Computed values

1. MoSeTe (R3m, #160), applied [1-100]–[11-20] shear of +4.5%: PBE+D3(BJ) minimum optical phonon frequency ω_min at the Γ point (imaginary modes negative) 138.1 cm⁻¹
2. Zn3CaO4 (I-42m, #121), uniaxial [100] strain of +1%: r2SCAN unit-cell parameter c 9.036 Å, D_calc 4.773 g/cm3, avg. NN distance r_NN 2.010 Å, shortest Zn–X distance (X in the first shell) 1.974 Å, distance from Zn to its farthest first-shell neighbor 1.994 Å
3. Ti2CdSi (Imma): PET-OMAD-S (machine-learned potential) compression modulus 119 GPa
4. Co4Al3Fe (P4/mmm), P4/mmm order with 50% unlike pairs: PBE D_calc 6.686 g/cm3, avg. NN distance r_NN 2.462 Å
5. MoTe2, sheet, +1.2% uniaxial strain along a shortest lattice vector: PBE0@PBE electron affinity χ 3.02 eV
6. defect chalcopyrite CdAl2S4 (I-4), +2.4% biaxial strain in the (110) plane, other dimensions held: SCAN computed bandgap energy 3.07 eV; vs experiment: CdAl2S4 (I-4): optical gap 3.94 eV (assuming a direct transition, at 85 K, from optical transmittance and reflectance, on a single crystal)
7. VHf2 (P-3m1, #164), +2% equibiaxial strain in (0001): PBE volume per atom 20.1 Å^3/atom
8. TiTlCsF6 (P3m1, #156), uniaxial [11-20] strain of -1%: PET-OMat-S (machine-learned potential) volume per atom 20.0 Å^3/atom
9. SnGe4SiN8 (C2/m), +2.4% biaxial strain in the (010) plane, other dimensions held: PET-OMAD-S (machine-learned potential) E_strained − E_unstrained 19.94 meV atom⁻¹, mean in-plane stress (negative in compression) 12.10 GPa
10. MoW3Se4Te3S (Pm, #6), applied [100]–[010] shear of +3.38%: HSE06 computed lowest direct band-gap energy E_dir 1.249 eV
11. Ga2MoSc (Pmm2, #25), +2% equibiaxial strain in (001): PET-OMat-S (machine-learned potential) E_strained − E_unstrained 8.980 meV atom⁻¹, mean in-plane stress (negative in compression) 4.014 GPa
12. 3C-SiC (F-43m): PBE volume per atom 10.5 Å^3/atom; vs experiment: volume 10.35 Å³/atom (diffraction)